Calculated properties

With HSE06, we obtain for the point defect N_O (site 2 of 6) in monoclinic tantalum niobium oxide (TaNbO₅) (space group C2, no. 5) (10% N doping) (remark: doubtful) a computed widest gap near the Fermi level of 1.559 eV.
Calculations on the point defect I_Te (site 2 of 7) in triclinic ordered Cd₀.₁₂₅Zn₀.₈₇₅Se₀.₁₂₅Te₀.₈₇₅ (space group P1, no. 1) (site fraction 1/14) with HSE06 yield a computed widest gap near the Fermi level of 1.782 eV and a computed gap between filled and empty levels of 0.000 eV.
With PBEsol, we obtain for a neutral Pb vacancy (site 1 of 2) in Pb2HfSnO6 (space group R3) (30-atom cell) a computed widest gap near the Fermi level of 2.184 eV and a computed gap between filled and empty levels of 0.000 eV.
With HSE06, we obtain for ilmenite-type LN (space group R3̄, no. 148) a computed widest gap near the Fermi level of 5.612 eV and a computed gap between filled and empty levels of 5.612 eV. When LiNbO3 (R3c) is measured, the band gap is 4.0 eV (approximate value).
With rVV10, we obtain for orthorhombic barium tungsten oxide (Ba₂WO₅) (space group Pnma, no. 62) a computed widest gap near the Fermi level of 2.843 eV and a computed gap between filled and empty levels of 2.843 eV. When Ba2WO5 (Pnma) is measured, the band gap is 3.9 eV (powder, UV-vis diffuse reflectance).
With PBEsol, we obtain for the point defect Liᵢ⁰ in orthorhombic ordered Sn₀.₂₅Ge₀.₅Si₀.₂₅O₂ (space group Cmmm, no. 65) (24 atoms per supercell) a computed widest gap near the Fermi level of 2.047 eV and a computed gap between filled and empty levels of 0.000 eV.
Calculations on cubic double perovskite strontium aluminum niobate with LC-ωPBE yield a computed widest gap near the Fermi level of 10.20 eV and a computed gap between filled and empty levels of 10.20 eV.
Calculations on the point defect Te_Se⁰ (site 2 of 4) in monoclinic SnPb₆Se₄Te₃ (space group Cm, no. 8) (42 atoms per supercell) with HSE06 yield a computed widest gap near the Fermi level of 0.624 eV and a computed gap between filled and empty levels of 0.624 eV.